Calculated properties

* WMoO6 (P4cc): SevenNet-0 (machine-learned potential) lowest optical phonon frequency at Γ (imaginary shown as negative) -59.40 cm-1
* Sn3Ge2Pb (Imm2): PET-OMat-S (machine-learned potential) lowest optical phonon frequency at Γ (imaginary shown as negative) 27.87 cm-1
* SiHfCN (Cm): PET-MAD-S 1.6 (machine-learned potential) lowest optical phonon frequency at Γ (imaginary shown as negative) 44.80 cm-1
* tetragonal ZrO2: vdW-DF lowest optical phonon frequency at Γ (imaginary shown as negative) 25.24 cm-1
* Na2MgCd (P63/mmc), +1.5% uniaxial strain along [1-100]: LDA lowest optical phonon frequency at Γ (imaginary shown as negative) 39.38 cm-1
* Al1 As1 Bi1 P1 (P3m1, No. 156), lattice fixed to that of InAlPAs: MACE-MPA-0 (machine-learned potential) lowest optical phonon frequency at Γ (imaginary shown as negative) -44.47 cm-1
* ordered CdS0.5Se0.5 (P3m1, No. 156): PBE lowest optical phonon frequency at Γ (imaginary shown as negative) 35.71 cm-1
* beta-Si3N4 (P63/m), started as P63/m: PBE lowest optical phonon frequency at Γ (imaginary shown as negative) 176.8 cm-1, orientationally averaged electronic relative permittivity εr,∞ 4.267 [lab value: electronic permittivity = 4]
* Mo1 Re3 (Pmm2, No. 25): PBEsol lowest optical phonon frequency at Γ (imaginary shown as negative) 88.90 cm-1
* Cu1 Ru1 Ta1 Ti1 (F-43m, No. 216), P = 2 GPa: MACE-MPA-0 (machine-learned potential) lowest optical phonon frequency at Γ (imaginary shown as negative) 101.6 cm-1
* As1 Ga1 In1 P1 (R3m, No. 160), (0001)-plane biaxial strain: +0.75%: LDA lowest optical phonon frequency at Γ (imaginary shown as negative) 55.00 cm-1
* Co2 Ge1 Ir2 Si3 (Pm, No. 6): SevenNet-l3i5 (machine-learned potential) lowest optical phonon frequency at Γ (imaginary shown as negative) 79.24 cm-1
* CuZn4 (C2/m): MACE-MPA-0 (machine-learned potential) lowest optical phonon frequency at Γ (imaginary shown as negative) 65.76 cm-1
* ZrMo2NbN4 (Cmmm): PET-MAD-S 1.6 (machine-learned potential) lowest optical phonon frequency at Γ (imaginary shown as negative) -345.5 cm-1
* ordered Mg0.5Zn0.5O (P4/mmm, No. 123), (001)-plane biaxial strain: +1.5%: PBEsol lowest optical phonon frequency at Γ (imaginary shown as negative) 172.9 cm-1, orientationally averaged electronic relative permittivity εr,∞ 4.324, direction-averaged n(0) 2.079, birefringence (ne − no) -0.012
* I2 Mn1, two-dimensional crystal, lattice fixed to that of MgI2: MACE-MPA-0 (machine-learned potential) lowest optical phonon frequency at Γ (imaginary shown as negative) 56.15 cm-1
* BeGeBi2 (P3m1): PET-OMAD-S (machine-learned potential) lowest optical phonon frequency at Γ (imaginary shown as negative) 29.94 cm-1
* PbZrO3 (Pm-3m), on the lattice of PbTiO3: MACE-MPA-0 (machine-learned potential) lowest optical phonon frequency at Γ (imaginary shown as negative) -171.1 cm-1
* SnSi3 (Fmm2), +1.5% biaxial strain in the (010) plane: PBE lowest optical phonon frequency at Γ (imaginary shown as negative) 97.41 cm-1
* Zn4Se3Te (Cm): PET-OMAD-S (machine-learned potential) lowest optical phonon frequency at Γ (imaginary shown as negative) 45.52 cm-1
* rock-salt NbC (Fm-3m), -2.4% biaxial strain in the (001) plane: MEAM (force field) lowest optical phonon frequency at Γ (imaginary shown as negative) 476.5 cm-1
* Ba1 O6 Sr1 Zr2 (Amm2, No. 38): PBEsol lowest optical phonon frequency at Γ (imaginary shown as negative) -29.95 cm-1
* L12 Ag3In: PBE lowest optical phonon frequency at Γ (imaginary shown as negative) 84.56 cm-1
* 3R-YCuO2: PBE lowest optical phonon frequency at Γ (imaginary shown as negative) 120.9 cm-1
* hexagonal close-packed Zr, +2.25% [0001]/[1-100] shear strain: PBEsol lowest optical phonon frequency at Γ (imaginary shown as negative) 63.79 cm-1
* ordered In0.5Al0.5Sb (P-4m2, No. 115), (001)-plane biaxial strain: -0.75%: PBE (remark: doubtful) lowest optical phonon frequency at Γ (imaginary shown as negative) 34.62 cm-1
* Pb1 Se1 Te1 Zn1 (R3m, No. 160): PET-OMat-S (machine-learned potential) (remark: doubtful: this method may have relaxed the cell to another structure than the given one) lowest optical phonon frequency at Γ (imaginary shown as negative) 24.29 cm-1
* Cd1 In8 Pd1 (C222, No. 21): SevenNet-l3i5 (machine-learned potential) lowest optical phonon frequency at Γ (imaginary shown as negative) 23.30 cm-1
* α-PtO2 (P-3m1): LDA lowest optical phonon frequency at Γ (imaginary shown as negative) 522.8 cm-1
* Ag1 F2 Li1 (R-3m, No. 166), uniaxial strain ∥ [1-100]: -3%: r²SCAN lowest optical phonon frequency at Γ (imaginary shown as negative) 78.48 cm-1, orientationally averaged electronic relative permittivity εr,∞ 3.727, direction-averaged n(0) 1.931
* B2 Co1 Fe2 Pt1 (Cm, No. 8): SevenNet-0 (machine-learned potential) lowest optical phonon frequency at Γ (imaginary shown as negative) 90.29 cm-1
* Ba2 O6 Sn1 Ti1 (Fm-3m, No. 225), (001)-plane biaxial strain: -0.8%: PBEsol lowest optical phonon frequency at Γ (imaginary shown as negative) 110.7 cm-1, orientationally averaged electronic relative permittivity εr,∞ 5.290, direction-averaged n(0) 2.300, birefringence (ne − no) -0.002